Computed values

crystal, symmetry, case, experiment, functional, remark, result
trigonal GaAl5Sb6, #156, -, -, DFT-PBE, doubtful, average electronic part of the relative permittivity 14.18; zero-frequency electronic refractive index (directional average) 3.766
tetragonal ordered PbS0.5Se0.5, #115, -, -, DFT-PBEsol, doubtful, average electronic part of the relative permittivity 8.093; zero-frequency electronic refractive index (directional average) 2.845
orthorhombic CdBeSSe, #25, -, -, DFT (LDA), -, average electronic part of the relative permittivity 6.587; zero-frequency electronic refractive index (directional average) 2.567
trigonal ordered Mg0.5Zn0.5O, #156, -, -, DFT (LDA), -, average electronic part of the relative permittivity 3.796; zero-frequency electronic refractive index (directional average) 1.948
orthorhombic K2AuAs, #63, -1% isotropic strain within the (001) plane, -, DFT-PBEsol, doubtful, average electronic part of the relative permittivity 7.513; zero-frequency electronic refractive index (directional average) 2.741
tetragonal SnO2, #137, -, "SnO2 (P42/mnm): electronic permittivity 4.05 (average over crystal directions); SnO2 (rutile, P42/mnm): refractive index 2.006", DFT (LDA), doubtful, average electronic part of the relative permittivity 5.348; zero-frequency electronic refractive index (directional average) 2.312
rutile TiO2, -, -, "electronic permittivity 7.33 (rutile, low temperature), refractive index 2.7 (rutile, pigment), size of the birefringence 0.287 (rutile, mean value)", DFT (r2SCAN), -, average electronic part of the relative permittivity 6.997; zero-frequency electronic refractive index (directional average) 2.645; optical birefringence (extraordinary minus ordinary) 0.229
ZnTe, -, -, electronic permittivity 7.3 (zincblende), DFT-PBEsol, doubtful, average electronic part of the relative permittivity 9.071
hexagonal ordered In0.5Ga0.5S, #187, at p = 0.5 GPa, -, PBE+D3(BJ), doubtful, average electronic part of the relative permittivity 6.953
monoclinic ordered Ga0.25Al0.75P0.5As0.5, #6, -, -, DFT-PBEsol, doubtful, average electronic part of the relative permittivity 9.633; zero-frequency electronic refractive index (directional average) 3.104
trigonal MgCd2SSe2, #164, -, -, DFT-PBE, doubtful, average electronic part of the relative permittivity 9.033; zero-frequency electronic refractive index (directional average) 3.005
rhombohedral CsGeBr3, #160, -, -, DFT-PBEsol, doubtful, average electronic part of the relative permittivity 4.123; zero-frequency electronic refractive index (directional average) 2.031
niningerite (MgS), -, at p = 5 GPa, "MgS (B1, Fm-3m) at ambient pressure: refractive index 2.271 (at 589 nm); MgS (rock-salt, Fm-3m) at ambient pressure: electronic permittivity 5.11", PBEsol+D3(BJ)-ATM, -, average electronic part of the relative permittivity 5.564; zero-frequency electronic refractive index (directional average) 2.359; optical birefringence (extraordinary minus ordinary) 0.000
AlN, -, -1.2% strain applied along the [0001] axis, "unstrained AlN (P63mc): electronic permittivity 4.6, refractive index 2.2", DFT-PBE, -, average electronic part of the relative permittivity 4.509; zero-frequency electronic refractive index (directional average) 2.123; optical birefringence (extraordinary minus ordinary) 0.049
AlAs, -, -, electronic permittivity 8.5, DFT-PBE, -, average electronic part of the relative permittivity 9.533
trigonal RbTlSnF6, #156, -, -, DFT-PBE, -, average electronic part of the relative permittivity 2.451; zero-frequency electronic refractive index (directional average) 1.566; optical birefringence (extraordinary minus ordinary) -0.029
wurtzite CdS, P63mc, -1% uniaxial strain along [11-20], "unstrained CdS (P63mc): electronic permittivity 5.26; unstrained CdS (wurtzite, P63mc): refractive index 2.506 (at 589 nm, 293 K)", DFT-PBEsol, doubtful, average electronic part of the relative permittivity 6.286; zero-frequency electronic refractive index (directional average) 2.507
HfSiC2, P63mc, on the lattice of TiSiC2, -, DFT-PBEsol, doubtful, average electronic part of the relative permittivity 15.20
trigonal ordered Mg0.25Zn0.75O, #156, -, -, DFT-PBEsol, doubtful, average electronic part of the relative permittivity 4.529; zero-frequency electronic refractive index (directional average) 2.128
tetragonal ordered Na0.5Li0.5Cl, #123, -, -, DFT-PBE, -, average electronic part of the relative permittivity 2.667; zero-frequency electronic refractive index (directional average) 1.633; optical birefringence (extraordinary minus ordinary) 0.000
half-Heusler HfNiSi, -, -2.25% isotropic strain within the (001) plane, -, DFT-PBE, doubtful, average electronic part of the relative permittivity 19.66; zero-frequency electronic refractive index (directional average) 4.434
trigonal Cs2PtC2, #164, -, -, DFT-PBEsol, doubtful, average electronic part of the relative permittivity 7.800; zero-frequency electronic refractive index (directional average) 2.793
monoclinic Sn3Si2GeS12, #3, at p = 2.5 GPa, -, DFT-PBE, -, average electronic part of the relative permittivity 7.181; zero-frequency electronic refractive index (directional average) 2.680
NaLi2H3, P-3m1, -, -, PBE+D4, -, average electronic part of the relative permittivity 3.713
Ca2NH, P-3m1, -3% uniaxial strain along [0001], -, DFT-PBE, -, average electronic part of the relative permittivity 5.615
hexagonal WSeTe, #186, +0.75% isotropic strain within the (0001) plane, -, PBE+D3(BJ), doubtful, average electronic part of the relative permittivity 15.09
rhombohedral AgTaS3, #161, -, -, DFT (r2SCAN), doubtful, average electronic part of the relative permittivity 12.71; zero-frequency electronic refractive index (directional average) 3.565
Sr2MgWO6, I4/m, -, -, DFT-PBE, -, average electronic part of the relative permittivity 4.341; zero-frequency electronic refractive index (directional average) 2.083; optical birefringence (extraordinary minus ordinary) 0.014; lowest optical-branch frequency at the BZ center (negative for an imaginary mode) -41.94 cm-1
zinc-blende BP, #216, -, "electronic permittivity 8.2 (zinc-blende), refractive index 3 (at 632.8 nm, 298 K, Brewster angle)", PBE+D4, -, average electronic part of the relative permittivity 9.191; zero-frequency electronic refractive index (directional average) 3.032; optical birefringence (extraordinary minus ordinary) 0.000
tetragonal NaMgAs, #129, -, -, DFT-PBEsol, doubtful, average electronic part of the relative permittivity 8.236; zero-frequency electronic refractive index (directional average) 2.870
BaAlSiH, P3m1, -, -, DFT-PBE, doubtful, average electronic part of the relative permittivity 14.19; zero-frequency electronic refractive index (directional average) 3.766
4H-SnS2, -, "+1.6% biaxial strain in (0001), no Poisson relaxation", unstrained SnS2 (P-3m1): electronic permittivity 5.7 (along c), r2SCAN+D3(BJ), -, average electronic part of the relative permittivity 7.114